DFT results

InB3N4 in P-43m, under biaxial strain of +0.75% in the (001) plane by PBEsol => mass density 5.251 g/cm³, mean nearest-neighbor separation 1.706 angstrom, shortest In–neighbor distance in the first coordination shell 1.967 angstrom, distance from In to its farthest first-shell neighbor 1.967 angstrom, out-of-plane strain ε⊥ for the (001) orientation -0.618 %
rock-salt LiCl in Fm-3m, at 2.5 GPa by LDA => calculated min. direct gap 6.625 eV; vs measured: LiCl (rock-salt, Fm-3m) at ambient pressure: band gap = 9.5 eV (approximate)
Sn4Sb3As in Pm-3m by SCAN (remark: doubtful: it includes the strain energy of another functional's geometry) => enthalpy of mixing ΔH_mix from the Fm-3m end members SnAs and SnSb 29.36 meV atom⁻¹
W4Mo in R-3m by PBEsol => ρλ figure of merit for c-axis transport 7.685 10⁻¹⁶ Ω m²
sinoite (disilicon dinitride oxide), P = 3 GPa by PBE0 => calculated min. direct gap 7.505 eV
baddeleyite-type hafnium(IV) oxide by SCAN => calculated VBM–CBM gap 4.49 eV; vs measured: band gap = 5.8 eV (monoclinic)
TiHfC2 in I4_1/amd, fixed TiTaC2 cell by PBEsol => mean nearest-neighbor separation 2.155 angstrom, average Hf-site bond length (6 nearest neighbors) 2.201 angstrom
Cs2SnBr4Cl2 in I4/mmm by SCAN (remark: doubtful: it includes the strain energy of another functional's geometry) => heat of formation -1.62 eV atom⁻¹
YGaN2 in P3m1, -2.25% biaxial strain parallel to (11-20), zero out-of-plane strain by LDA (remark: doubtful) => directionally averaged hole effective mass (harmonic mean) 1.981 m_e
half-Heusler TiNiSn in F-43m by PBEsol => G_VRH 73.82 GPa, VRH-averaged elastic modulus E 187.9 GPa, C11 243.7 GPa, C12 85.05 GPa, C44 70.36 GPa; vs measured: shear modulus = 67.5 GPa (half-Heusler, isotropic polycrystal, printed as c44, RUS), Young's modulus = 171.6 GPa (half-Heusler, polycrystal, RUS)
MoSi2-type Ti2Pd in I4/mmm, +1.5% biaxial strain parallel to (001), zero out-of-plane strain by LDA (VWN) => electronic DOS in a window of about ±0.2 eV centered on the Fermi energy 0.646 states/eV per atom, average vF 4.092 10⁵ m/s
TiNb3C4 in Pm-3m by PBEsol => bulk modulus 310 GPa
TiWN in P3m1, fixed TiWC cell by LDA => electronic DOS in a window of about ±0.2 eV centered on the Fermi energy 0.438 states/eV per atom, average vF 5.249 10⁵ m/s
rock-salt BaS in Fm-3m, -2.4% biaxial strain in the (110) plane by vdW-DF-cx => strain-induced change in total energy 10.66 meV atom⁻¹, direction-averaged in-plane stress σip (positive for tension) -2.276 GPa
Ta2MoCN2 in Amm2 by r2SCAN => electronic DOS in a window of about ±0.2 eV centered on the Fermi energy 0.163 states/eV per atom, G_VRH 188.8 GPa, VRH-averaged elastic modulus E 473.5 GPa, Poisson's ratio (Voigt–Reuss–Hill average) 0.254, longitudinal wave velocity of the polycrystalline aggregate 6.865 km/s, vt (polycrystal) 3.941 km/s
Heusler ScAu2Al by PBEsol => a 6.508 angstrom, mass density 11.23 g/cm³, mean nearest-neighbor separation 2.818 angstrom; vs measured: a = 6.526 Å (polycrystal, powder X-ray diffraction)
wurtzite indium mononitride in P6_3mc, under biaxial strain of +2.4% in the (0001) plane by PBEsol => Debye temperature ΘD from the average sound velocity 375.3 K; vs measured: unstrained InN (P63mc): Debye temperature = 660 K (calorimetric, fit over narrow temperature range, heat capacity Debye fit)
chalcopyrite GaAlAs2 in I-42d by PBEsol => average volume per atom 22.8 Å^3/atom
AgAl6 in R-3 by LDA => average volume per atom 15.9 Å^3/atom
wurtzite ZnTe in P63mc, at 1.5 GPa by PBEsol => me* 0.09 m_e; vs measured: ZnTe (F-43m) at ambient pressure: electron mass = 0.13 m_e
HfGeO4 (hafnium germanate) in Cmmm by PET-OMat-S (machine-learned potential) => average volume per atom 11.3 Å^3/atom; vs measured: HfGeO4 (I41/a): volume = 10.34 Å³/atom (diffraction)
alpha-aluminium trifluoride, under biaxial strain of +1.5% in the (0001) plane by PBEsol+D3 => calculated min. direct gap 7.581 eV; vs measured: unstrained AlF3 (R-3c): band gap = 11.0 eV (approximate value)
Al2AsP in P-4m2 by PBE (remark: doubtful: it includes the strain energy of another functional's geometry) => enthalpy of mixing ΔH_mix from the F-43m end members AlAs and AlP 7.870 meV atom⁻¹
Ir2RhAg in P3m1 by PBEsol => ⟨ρλ⟩ (orientational average) 5.887 10⁻¹⁶ Ω m², ρλ figure of merit for basal-plane transport 5.177 10⁻¹⁶ Ω m², ρλ figure of merit for c-axis transport 8.110 10⁻¹⁶ Ω m², Poisson's ratio (Voigt–Reuss–Hill average) 0.315, longitudinal wave velocity of the polycrystalline aggregate 4.921 km/s, vt (polycrystal) 2.559 km/s